Crystal  Space group  Case  Method  Remark  Result  expt.
ScTaO$_4$ (scandium orthotantalate)  I$\bar{4}$m2  -  DFT-r2SCAN  doubtful: it includes the strain energy of another functional's geometry  formation energy from the elements -3.45 eV/atom  -
TiNiSi2  Pmn21  +1.6% biaxial strain in the (001) plane, other dimensions held  DFT-PBEsol  -  mean nearest-neighbor separation 2.424 Å; minimum distance from Ni to its nearest neighbors 2.376 Å; d$_{max}$ from Ni to its first coordination shell 2.539 Å  -
WReO$_6$  P4/mmm  -  DFT-PBEsol  -  E − E(P4/mbm ordering) 0.475 meV atom⁻¹  -
NiZn3  Pm-3m  on the lattice of NiPt3  DFT-PBEsol  -  incompressibility 72 GPa  -
Cu3AsS4  Pmn21  +1% biaxial strain in the (001) plane  DFT-PBE  -  unit cell dimension a 7.538 Å; unit-cell parameter b 6.538 Å; cell length c 6.144 Å; density 4.319 g/cm^3; mean nearest-neighbor separation 2.295 Å; minimum distance from As to its nearest neighbors 2.295 Å  Cu3AsS4 (Pmn21): a = 7.426, b = 6.452, c = 6.163 Å (diffraction, on the paper's own axes); unstrained Cu3AsS4 (enargite, Pmn21): density = 4.4 g/cm³ (specific gravity)
ScZrGa$_2$  Pmmm  -  MACE-MPA-0 (machine-learned potential)  -  average volume per atom 18.8 Å³/atom  -
ordered Sn$_{0.25}$Si$_{0.75}$O$_2$  C2/m  -  WC  -  harmonic average of the effective mass of holes over crystal directions 1.345 m_e  -
GeF2  P212121  -  rev-vdW-DF2  -  density 3.890 g/cm^3; mean nearest-neighbor separation 1.908 Å; unit cell dimension a 4.581 Å; unit-cell parameter b 5.184 Å; cell length c 7.953 Å; closest interatomic contact involving germanium 1.902 Å  density = 3.64 g/cm³ (orthorhombic, 298 K), a = 4.682, b = 5.158, c = 8.312 Å (diffraction, on the paper's own axes)
SnPb2Ge3  I-4m2  +4.5% uniaxial strain along [100]  TPSS  -  N(E) within ~0.2 eV of E$_F$ 0.156 states/eV per atom; strain energy per atom 10.44 meV atom⁻¹; longitudinal stress in uniaxial tension (+) or compression (−) 2.295 GPa  -
KBeSb  P63/mmc  -  DFT-PBEsol  -  polycrystalline transverse sound velocity 2.665 km/s; elastic-constant Debye temperature T$_D$ 291.7 K  -
GeSi$_6$C$_7$  R3m  -  DFT-PBE  -  average volume per atom 10.7 Å³/atom  -
La$_2$TiVO$_6$  Fm$\bar{3}$m  -  DFT-PBEsol  -  net magnetization 0.14 μ_B/atom  -
cubic barium zirconium oxide  -  -  BLYP  -  average volume per atom 15.6 Å³/atom  volume = 14.73 Å³/atom (diffraction)
ordered ZnS$_{0.5}$Se$_{0.5}$  P$\bar{4}$m2  -  DFT-r2SCAN  -  formation energy from the elements -0.90 eV/atom  -
ordered Ge$_{0.75}$Si$_{0.25}$  R3m  -1.2% biaxial strain parallel to (11$\bar{2}$0)  AM05  -  calculated bandgap 0.28 eV  -
δ-AuSn  P6$_3$/mmc  -  PET-OMAD-S (machine-learned potential)  -  lowest optical phonon frequency at Γ (imaginary shown as negative) 48.74 cm^-1  -